DFT results

## Cs5HoTe4 [Pmmn]
PBE results
enthalpy of formation: -1.15 eV per atom

## CrVO4-type TlPO$_4$
r2SCAN+rVV10 results
density ρ: 6.44 g/cm^3
E$_{hull}$ (compound itself excluded from the hull): -34 meV atom⁻¹
atomization energy per atom: 4.69 eV per atom

## Tb2Au3Tl11 [P4/mmm]
r2SCAN results
remark: 4f moments left out
total magnetic moment per atom: 0.00 μ_B/atom

## LuB [Fm-3m, No. 225], no spin
r2SCAN results
V/N: 17.0 A^3/atom

## LiMn$_2$Ge [Cmcm, No. 63]
r2SCAN results
V/N: 14.3 A^3/atom

## hexagonal LiCdBO$_3$
PBE results
total magnetic moment per atom: 0.00 μ_B/atom

## CaPdH$_2$ [Pmma, No. 51]
r2SCAN results
V/N: 12.1 A^3/atom

## LiV$_2$O$_4$ [Fd-3m, No. 227]
r2SCAN+U results
largest atomic magnetic moment: 1.19 μ_B
saturation magnetisation μ_0M_s: 0.50 T
unsigned degree of spin polarisation at E$_F$: 100 %
energy gain of the FM state over the most stable alternative spin configuration: 19.2 meV per magnetic atom

## Ba2CuReO6 [Imm2], no spin
r2SCAN results
density ρ: 7.49 g/cm^3
atomization energy per atom: 5.51 eV per atom

## Rb$_2$AuSn [P-4m2, No. 115]
mBJ results
theoretical offset of the smallest direct gap above E$_g$ from the modified Becke–Johnson (mBJ) potential: 0.00 eV

## FeWO$_4$ [P-1, No. 2]
r2SCAN+U results
density ρ: 6.68 g/cm^3
E$_{hull}$ (compound itself excluded from the hull): 65 meV atom⁻¹
observed: FeWO4 (ferberite, monoclinic, P2/c): density = 7.52 g/cm³ (X-ray)

## MgCr$_2$O$_4$ [Cmcm, No. 63]
r2SCAN+U results
density ρ: 4.87 g/cm^3
E$_{hull}$ (compound itself excluded from the hull): 95 meV atom⁻¹
observed: MgCr2O4 (picrochromite, spinel, Fd-3m): density = 4.415 g/cm³ (299 K, X-ray diffraction)

## EuB$_6$ [Pm-3m, No. 221]
r2SCAN results
enthalpy of formation: -0.55 eV per atom

## γ-VH$_2$
PBE results
V/N: 6.2 A^3/atom
observed: volume = 6.49 Å³/atom (diffraction)

## Cu3VO4 [I-42m]
r2SCAN+rVV10 results
enthalpy of formation: -1.36 eV per atom

## CsBePO$_4$ [F-43m, No. 216]
r2SCAN results
V/N: 14.2 A^3/atom
observed: CsBePO4 (Pnma): volume = 14.15 Å³/atom (diffraction)

## MgCdS$_2$ [P3m1, No. 156]
r2SCAN+rVV10 results
V/N: 23.8 A^3/atom

## MgAg$_3$PS [F-43m, No. 216]
r2SCAN+rVV10 results
total magnetic moment per atom: 0.00 μ_B/atom

## G-phase Sc$_6$Co$_{16}$Si$_7$
r2SCAN results
total magnetic moment per atom: 0.00 μ_B/atom

## Cs$_3$Lu$_2$I$_9$ [P-3m1, No. 164]
PBE results
enthalpy of formation: -1.46 eV per atom

## CsMnF$_4$ [P-62m, No. 189]
r2SCAN+U results
total magnetic moment per atom: 0.00 μ_B/atom

## BaPbO$_2$ [Fdd2, No. 43]
HSE06 results
theoretical VBM–CBM gap: 2.94 eV

## CsNaSn2 [C2/c]
PBE results
total magnetic moment per atom: 0.00 μ_B/atom

## LiNbI2Br4 [C2]
HSEsol results
total magnetic moment per atom: 0.00 μ_B/atom